Computed values

Calculations on Ba2La2NaAgS6 (Amm2) with BLYP (remark: doubtful: it includes the strain energy of another functional's geometry) yield a heat of formation of -1.91 eV atom⁻¹.
Calculations on AgCu2Ba3O6 (C2/m, #12) with MS-B86bl (remark: doubtful: it includes the strain energy of another functional's geometry) yield a ΔE_mix vs. P4/mmm BaCuO2 and P4/mmm BaAgO2 of -7.790 meV atom⁻¹.
With GGA-PBEsol, we obtain for SnSi5C6 (P3m1) (-0.8% biaxial strain in the (0001) plane) a V/N of 11.1 Å³/atom.
With GGA-PBEsol, we obtain for CaPb2TeO6 (C2/m) a hole conductivity effective mass (directional harmonic mean) of 1.709 m_0.
With DFT-LDA, we obtain for AuMgBa (P-6m2, #187) a mean density of states in a window of roughly ±0.2 eV centred on EF of 0.625 states/eV per atom and an average band velocity magnitude at EF of 5.309 10⁵ m/s.
With PBE0, we obtain for 3R-MoS2 (R3m, #160) (under uniaxial strain of +2% in the [1-100] direction) a computed bandgap energy of 2.09 eV.
With HSE06+D3(BJ), we obtain for Y2Cl2I3Br (P1, #1) a bulk modulus of 12 GPa.
Calculations on Al3GaInSb5 (Imm2, #44) with DD-r2SCANH yield a computed minimum direct energy gap of 1.339 eV.
Calculations on AuRbSe (Cmcm, #63) (at the lattice parameters of CsAuSe) with vdW-DF-C09 yield a hole conductivity effective mass (directional harmonic mean) of 0.883 m_0.
Calculations on Ta2BiInO8 (P-1, #2) (-0.8% biaxial strain parallel to (001)) with r²SCAN yield a V/N of 12.6 Å³/atom.
Calculations on Cu4Ti3Ge2 (P-62m, #189) with optB88-vdW yield a heat of formation of -0.33 eV atom⁻¹.
Calculations on SnCs2Cl4Br2 (I4/mmm, #139) with GGA-PBEsol yield an εs of 6.6.
Calculations on NiIrSr2O6 (I4/m, #87) with GGA-PBEsol yield a lattice parameter a of 5.467 Å, a unit-cell parameter c of 7.908 Å, a theoretical density of 7.336 g/cc and a mean nearest-neighbor separation of 2.063 Å.
With HSE12s, we obtain for Zr4Nb4AlGa3 (Amm2) (remark: doubtful: the cell and its end members may not have kept one structure) a ΔE_mix vs. I4/mmm ZrNbGa and I4/mmm ZrNbAl of 0.657 meV atom⁻¹.
With r²SCAN, we obtain for SnSi2 (I4_1/amd, #141) (-2.25% biaxial strain parallel to (001)) a strain-induced change in total energy of 10.71 meV atom⁻¹ and a mean biaxial stress (tension positive) of -3.202 GPa.
With HSE, we obtain for In6Zr3HfMg2 (I4mm, #107) (at 4.5 gigapascals) a mean density of states in a window of roughly ±0.4 eV centred on EF of 0.395 states/eV per atom.
With GGA-PBEsol, we obtain for Ru2VZr (Fm-3m, #225) a C44 of 65.24 GPa, a ħω_p (directional average) of 3.690 eV, a mean ρ0 × λ over crystal directions of 11.15 10⁻¹⁶ Ω m², a Poisson's ratio νH in the Hill approximation of 0.366, a vL (polycrystal) of 5.746 km/s and a polycrystalline transverse sound velocity of 2.645 km/s.
Calculations on GdSiO (C2/m, #12) (under uniaxial strain of +2% in the [11-20] direction) with GGA-PBEsol yield a net magnetic moment μ of 0.00 μB per atom.
Calculations on PdRu (R-3m, #166) with PBEsol+DMFT yield a largest paramagnetic-state d-shell local moment at long times of 0.289 μB, a largest instantaneous d-electron local moment of 1.633 μB and a mass enhancement m*/m of 1.282.
Calculations on chalcopyrite ZnSiAs2 (I-42d) (at 1 GPa) with r²SCAN yield an εs of 12.5.
With r²SCAN, we obtain for Ag2HgSnS3Se (Cm) (+1% uniaxial strain along [010]) a lattice parameter a of 8.292 Å, a unit-cell edge length b of 8.247 Å, a unit-cell parameter c of 7.264 Å, a theoretical density of 5.764 g/cc, a mean nearest-neighbor separation of 2.491 Å and a shortest Sn–neighbor distance in the first coordination shell of 2.424 Å.
With SCAN+rVV10, we obtain for Pb2SBr2 (R-3m) a me* of 0.31 m_0.
Calculations on CdZn2Ti3 (Cmmm, #65) (at the lattice parameters of Ti3Zn2Ga) with r²SCAN yield a softest optical mode frequency at q = 0 (negative if unstable) of 124.3 cm-1.
Calculations on RbCaCO3F (P-6m2) with r2SCAN+D3(BJ) yield a V/N of 14.8 Å³/atom. In the lab, RbCaCO3F (P-62m) shows a volume of 15.51 Å³/atom (293 K, diffraction).
With LDA (VWN), we obtain for RbICl2 (R-3m, #166) a hole conductivity effective mass (directional harmonic mean) of 1.415 m_0.
With r²SCAN, we obtain for Co2Pt8ZnCd (I4/mmm) (at 10 GPa) a net magnetic moment μ of 0.47 μB per atom.
With HSE06+D3(BJ), we obtain for black P (Cmce) (+3% shear strain between [100] and [001]) a mean density of states in a window of roughly ±0.2 eV centred on EF of 0.017 states/eV per atom, a strain-induced change in total energy of 4.453 meV atom⁻¹ and a shear component of the stress tensor of 2.700 GPa.
With HSE12, we obtain for ZnCuAgSiSe4 (I-4, #82) (under biaxial strain of +1% in the (100) plane, other dimensions fixed) a computed minimum direct energy gap of 1.755 eV, a strain-induced change in total energy of 1.837 meV atom⁻¹ and a mean biaxial stress (tension positive) of 1.259 GPa.
With r²SCAN, we obtain for Y3Si2 (P4/mbm, #127) a heat of formation of -0.80 eV atom⁻¹.
With GGA-PBEsol, we obtain for Al3As2Sb (P3m1) (remark: without LO-TO splitting) a highest phonon wavenumber at q = 0 (without LO–TO splitting) of 373 cm-1.
Calculations on InLiSn (F-43m) with r²SCAN yield a mean density of states in a window of roughly ±0.2 eV centred on EF of 0.415 states/eV per atom, an average band velocity magnitude at EF of 11.42 10⁵ m/s, a ħω_p (directional average) of 8.011 eV and a mean ρ0 × λ over crystal directions of 9.388 10⁻¹⁶ Ω m².
Calculations on ordered GaP0.4As0.6 (I-4m2, #119) with DFT-LDA yield a V/N of 21.0 Å³/atom.